Calculated properties

Q: What does PBEsol give for monoclinic InAl3AsBi3 [Cm] (under biaxial strain of -2.4% in the (001) plane)?
A: The energy relative to the unstrained cell is 8.575 meV/atom and the mean in-plane stress, positive in tension is -1.836 GPa.

Task: estimate the r²SCAN result for a 2D sheet of indium monosulfide (uniaxial strain of -1.2% parallel to the shortest primitive vector) (remark: doubtful).
Answer: hole mass (harmonic mean over directions) 3.382 m_e

Experimentally, Cs2TiCl6 (Fm-3m) has an optical gap of 2.54 eV (film, optical absorption onset).
Q: What does PBE0 give for vacancy-ordered double perovskite cesium hexachlorotitanate (at 4.5 GPa)?
A: The calculated band gap is 4.23 eV.

Task: estimate the PBEsol result for NiAs-type nickel antimonide (under biaxial strain of +2% in the (0001) plane).
Answer: lowest optical phonon at the zone centre (negative if imaginary) 119.4 cm⁻¹

Task: estimate the PBE+D3(BJ) result for SnReSSe3 [P3m1] (-2% biaxial strain in the (0001) plane).
Answer: density of states within about 0.2 eV of the Fermi level 0.632 states/eV per atom, energy relative to the unstrained cell 7.441 meV/atom and mean in-plane stress, positive in tension -2.730 GPa

Task: estimate the LDA result for a 2D sheet of ordered GaTe0.25Se0.25S0.5 (under an in-plane biaxial strain of +2%).
Answer: calculated band gap 1.30 eV

Task: estimate the PET-OMat-S (machine-learned potential) result for cubic Sn7C [P-43m] (under biaxial strain of -3% in the (001) plane) (remark: without LO-TO splitting).
Answer: top optical phonon 416 cm⁻¹

Task: estimate the rev-vdW-DF2 result for monoclinic Nb2ZrPdSi4 [Pm].
Answer: energy of formation -0.49 eV per atom

Task: estimate the RPBE result for monoclinic ordered NiGe0.5Si0.5 [P2_1/m].
Answer: volume 13.3 Å³ per atom

Q: What does MACE-MPA-0 (machine-learned potential) give for tetragonal ordered In0.75Ga0.25Te [I422] (ε_[001] = -2.4%, uniaxial)?
A: The volume is 32.3 Å³ per atom.

Task: estimate the PBE result for orthorhombic MgSiN2 [Pna21] (-2% uniaxial strain along [100]).
Answer: mean electron mass 0.35 electron masses

Task: estimate the HSEsol result for cubic K2AuGaH6 [Fm-3m] (at 3 GPa).
Answer: calculated band gap 0.00 eV